DFT results

| crystal | symmetry | system | method | result | experiment |
|---|---|---|---|---|---|
| TiCo | P-6m2 | - | PBE | cell parameter a 2.876 Å; lattice parameter c 3.781 Å; theoretical density 6.549 g cm⁻³; mean distance to the closest neighbouring atom 2.516 Å; shortest distance between cobalt and a neighbouring atom 2.516 Å | - |
| Ga4Se3S | P3m1 | - | PBE+D3(BJ) | cell parameter a 3.725 Å; lattice parameter c 15.80 Å; theoretical density 4.789 g cm⁻³; mean distance to the closest neighbouring atom 2.436 Å | - |
| La2NiSnO6 | P21/c | spins alternating (001) planes | PBE | cell parameter a 5.654 Å; unit-cell parameter b 5.821 Å; lattice parameter c 9.804 Å; theoretical density 6.901 g cm⁻³; mean distance to the closest neighbouring atom 2.157 Å | - |
| Zn2GeSiN4 | Pc | -0.5% uniaxial strain along [001] | PBE | cell parameter a 5.156 Å; unit-cell parameter b 5.402 Å; lattice parameter c 8.171 Å; theoretical density 5.371 g cm⁻³; mean distance to the closest neighbouring atom 1.844 Å; minimum distance from N to its nearest neighbors 1.753 Å | - |
| LuIn2Bi2As | P-6m2 | at 1.5 GPa | LDA | cell parameter a 4.641 Å; lattice parameter c 10.70 Å; theoretical density 7.466 g cm⁻³; mean distance to the closest neighbouring atom 2.709 Å; minimum distance from As to its nearest neighbors 2.633 Å; distance from arsenic to the furthest atom in its first coordination sphere 2.679 Å | - |
| TiS2 | P63/mmc | -0.5% uniaxial strain along [0001] | rVV10 | cell parameter a 3.376 Å; lattice parameter c 11.90 Å; theoretical density 3.167 g cm⁻³; mean distance to the closest neighbouring atom 2.463 Å; minimum distance from Ti to its nearest neighbors 2.463 Å; distance from titanium to the furthest atom in its first coordination sphere 2.463 Å | unstrained TiS2 (P-3m1): density = 3.22 g/cm³ (293 K) |
| ordered InP0.8As0.2 | R3m | -3% biaxial strain in the (0001) plane | PBE | cell parameter a 4.118 Å; lattice parameter c 52.91 Å; theoretical density 4.955 g cm⁻³; mean distance to the closest neighbouring atom 2.554 Å; minimum distance from In to its nearest neighbors 2.546 Å; distance from indium to the furthest atom in its first coordination sphere 2.659 Å | - |
| Fe2CoNi | P2/m | +1% uniaxial strain along [010] | PBEsol | cell parameter a 2.408 Å; unit-cell parameter b 3.970 Å; lattice parameter c 4.612 Å; theoretical density 8.744 g cm⁻³; mean distance to the closest neighbouring atom 2.406 Å; minimum distance from Ni to its nearest neighbors 2.408 Å | - |
| β-NaHSO4 | - | - | r2SCAN | cell parameter a 5.084 Å; unit-cell parameter b 7.506 Å; lattice parameter c 9.210 Å; theoretical density 2.459 g cm⁻³; mean distance to the closest neighbouring atom 1.449 Å; β angle of the conventional unit cell 112.7 deg | a = 5.147 Å (diffraction, on the paper's own axes); NaHSO4 (triclinic, P-1): density = 2.435 g/cm³ |
| V3Mn | Cmmm | +2.4% uniaxial strain along [001] | PBE | cell parameter a 2.909 Å; unit-cell parameter b 4.197 Å; lattice parameter c 8.337 Å; theoretical density 6.780 g cm⁻³; mean distance to the closest neighbouring atom 2.475 Å; minimum distance from Mn to its nearest neighbors 2.449 Å | - |
| Ni3Sn4 | C2/m | +0.5% biaxial strain in the (001) plane | PBEsol | cell parameter a 12.18 Å; unit-cell parameter b 4.054 Å; lattice parameter c 5.167 Å; theoretical density 8.789 g cm⁻³; mean distance to the closest neighbouring atom 2.573 Å; minimum distance from Ni to its nearest neighbors 2.525 Å | Ni3Sn4 (C2/m): a = 12.214, b = 4.06, c = 5.219 Å (diffraction, on the paper's own axes); unstrained Ni3Sn4 (C2/m): density = 8.64 g/cm³ |
| FeGa3 | P42/mnm | -1% biaxial strain in the (001) plane | r2SCAN | cell parameter a 6.125 Å; lattice parameter c 6.552 Å; theoretical density 7.162 g cm⁻³; mean distance to the closest neighbouring atom 2.340 Å; minimum distance from Fe to its nearest neighbors 2.311 Å; distance from iron to the furthest atom in its first coordination sphere 2.719 Å | unstrained FeGa3 (tetragonal, P42/mnm): a = 6.267, c = 6.56 Å (powder XRD) |